Calculated properties

Q: What does DFT-LDA give for CaMn<sub>2</sub>Bi<sub>2</sub> (P-3m1, No. 164) (remark: not the ground state)?
A: The density of states N(E) averaged over approximately E<sub>F</sub> ± 0.2 eV is 1.125 states/eV per atom, the spin polarization ratio near the Fermi energy is -54.40 % and the highest spin moment of any atom is 3.924 μB.
In experiments on it, the ordered moment is 3.85 μB (for Mn, at 5 K, by neutron diffraction, on a powder).

Q: What does DFT (r2SCAN) give for YInSe<sub>2</sub> (R3m, No. 160)?
A: The harmonic average of the effective mass of holes over crystal directions is 0.255 m_e.

Q: What does PET-OMAD-S (machine-learned potential) give for HfHgTe<sub>2</sub> (R-3m, No. 166)?
A: The atomic volume is 33.8 Å³/atom.

Task: estimate the DFT (r2SCAN) result for Ca<sub>2</sub>N<sub>2</sub>Cl (C2/c, No. 15).
Answer: Θ<sub>D</sub> (elastic) 430.4 K

Q: What does DFT (PBEsol) give for Ru<sub>3</sub>CuSi<sub>2</sub> (P4/mmm, No. 123)?
A: The ΔH<sub>f</sub> is -0.39 eV per atom.

Q: What does HSE06+D3 give for phosphorus trichloride (P6<sub>3</sub>, No. 173) (at p = 1.5 GPa) (remark: without LO-TO splitting)?
A: The highest Γ-point phonon frequency is 518 cm⁻¹.

Task: estimate the DFT-LDA result for Cs3Li3P2 (R-3m).
Answer: atomic volume 29.1 Å³/atom

Task: estimate the PBEsol+D3(BJ) result for SrMgC<sub>2</sub>O<sub>6</sub> (R-3, No. 148) (under biaxial strain of -1% in the (0001) plane).
Answer: calculated lowest direct bandgap 5.213 eV

Q: What does PET-OMAD-S (machine-learned potential) give for RbCa<sub>2</sub>Cl<sub>5</sub> (Immm, No. 71) ([010], [100] shear strain component = +3.6%)?
A: The E(ε) − E(0) is 0.840 meV/atom and the shear stress τ is 0.284 GPa.

Q: What does mBJ give for Cs<sub>2</sub>Zn<sub>2</sub>AsSb (P-6m2, No. 187)?
A: The harmonic average of the effective mass of holes over crystal directions is 0.208 m_e.

Q: What does PET-OMat-S (machine-learned potential) give for L12 Pt<sub>3</sub>Co?
A: The atomic volume is 14.6 Å³/atom.
In the lab, it shows a volume of 14.06 Å³/atom (diffraction).

Task: estimate the TM result for Zr<sub>2</sub>N<sub>2</sub>O (I4/mmm, No. 139) (remark: doubtful).
Answer: harmonic average of the effective mass of holes over crystal directions 0.761 m_e

Task: estimate the DFT (PBEsol) result for Ru2WNbTa2 (Cmmm) (uniaxially strained by +3% along [001], zero transverse strain).
Answer: lowest q = 0 optical phonon frequency ν<sub>opt</sub> (minus sign if imaginary) 95.56 cm⁻¹

Q: What does hybrid DFT (HSE06) give for CsLaTl2I6 (R3) (on the lattice of RbLaTl2I6)?
A: The calculated electronic band gap is 3.82 eV.

Q: What does SevenNet-l3i5 (machine-learned potential) give for Pb<sub>2</sub>Zn<sub>2</sub>S<sub>3</sub>Te (R3m, No. 160)?
A: The atomic volume is 28.5 Å³/atom.

Q: What does DFT (r2SCAN) give for Y<sub>3</sub>Al (Pm-3m, No. 221) (remark: without LO-TO splitting)?
A: The highest Γ-point phonon frequency is 190 cm⁻¹.

Task: estimate the DFT (r2SCAN) result for Hf<sub>2</sub>Pd<sub>3</sub>Ag (P4mm, No. 99) (-0.5% uniaxial strain parallel to [001]).
Answer: density of states N(E) averaged over approximately E<sub>F</sub> ± 0.2 eV 0.341 states/eV per atom, E(ε) − E(0) 0.230 meV/atom and uniaxial stress (tension positive) -0.974 GPa

Task: estimate the DFT (PBEsol) result for Nb<sub>3</sub>CrC<sub>4</sub> (Pm-3m, No. 221).
Answer: atomic volume 10.6 Å³/atom

Task: estimate the DFT (PBEsol) result for K2CaSnGeS4 (Cm) (remark: doubtful).
Answer: static relative permittivity 20.4

Q: What does SevenNet-l3i5+D3(BJ) (machine-learned potential) give for α-bismuth telluride (+1.5% uniaxial strain parallel to [11-20]) (remark: without LO-TO splitting)?
A: The highest Γ-point phonon frequency is 138 cm⁻¹.
As measured, unstrained Bi2Te3 (rhombohedral, R-3m) has a highest zone-centre phonon of 133 cm⁻¹ (300 K, Raman).

Q: What does DFT (r2SCAN) give for MgH2CdO2Cl2 (P3m1)?
A: The atomic volume is 14.1 Å³/atom.

Q: What does DFT (PBEsol) give for TaNbW<sub>2</sub> (P2/m, No. 10)?
A: The ν<sub>VRH</sub> is 0.355, the aggregate compressional wave velocity V<sub>P</sub> is 4.764 km s⁻¹, the transverse wave speed c<sub>T</sub> in a polycrystalline solid is 2.261 km s⁻¹ and the Θ<sub>D</sub> (elastic) is 297.7 K.

Q: What does PET-OMAD-S+D3(BJ) (machine-learned potential) give for Ca2CdIBr5 (Cm) (+2.4% uniaxial strain along [010], other dimensions held) (remark: without LO-TO splitting)?
A: The highest Γ-point phonon frequency is 234 cm⁻¹.

Q: What does DFT (PBEsol) give for SrW<sub>2</sub>Si<sub>2</sub>C (P4/mmm, No. 123)?
A: The elastic stiffness c33 is 242.6 GPa, the elastic stiffness c44 is 94.53 GPa, the polarization-averaged intraband plasma energy is 3.708 eV, the bare in-plane plasma frequency ω<sub>p</sub>,ab is 4.252 eV, the ħω_p,c is 2.255 eV and the direction-averaged ρλ is 16.69 10⁻¹⁶ Ω m².

Task: estimate the DFT (r2SCAN) result for Au<sub>2</sub>In<sub>2</sub>BiSb (P-4m2, No. 115) (+3% biaxial strain parallel to (001), zero out-of-plane strain).
Answer: density of states N(E) averaged over approximately E<sub>F</sub> ± 0.2 eV 0.372 states/eV per atom, E(ε) − E(0) 21.62 meV/atom and avg. in-plane stress (+ = tension) 4.132 GPa

Q: What does DFT (r2SCAN) give for HfCdNAs (R-3m, No. 166)?
A: The ΔH<sub>f</sub> is -0.89 eV per atom.

Q: What does DFT (PBEsol) give for CrCdAlF<sub>6</sub> (P312, No. 149) (remark: doubtful: it relaxed to a cell whose proportions differ from the given one's by over 8%)?
A: The ΔH<sub>f</sub> is -2.11 eV per atom.

Q: What does r²SCAN+rVV10 give for Mn<sub>2</sub>AuGe (P4/mmm, No. 123)?
A: The atomic volume is 15.8 Å³/atom.

Q: What does HISS give for Al5N3P2 (R3m)?
A: The atomic volume is 13.8 Å³/atom.

Task: estimate the DFT (PBEsol) result for KCaI<sub>2</sub>Br (Cmcm, No. 63).
Answer: harmonic average of the effective mass of holes over crystal directions 0.966 m_e, Hill shear modulus 9.00 GPa, isotropic Young's modulus in the Voigt–Reuss–Hill (VRH) scheme 23.10 GPa, largest normal-mode wavenumber at the simulation cell's Brillouin-zone center 200.7 cm⁻¹, alloy formation enthalpy from the Cmcm parent compounds KCaBr<sub>3</sub> and KCaI<sub>3</sub> -4.033 meV/atom and ν<sub>VRH</sub> 0.283

Task: estimate the DFT (r2SCAN) result for Au<sub>5</sub>Cu<sub>3</sub> (P4/mmm, No. 123) (remark: doubtful: two programs disagree under PBEsol).
Answer: a-axis length 2.869 angstrom

Task: estimate the hybrid DFT (HSE06) result for Na<sub>2</sub>CaGeCl<sub>6</sub> (R3, No. 146).
Answer: calculated electronic band gap 5.08 eV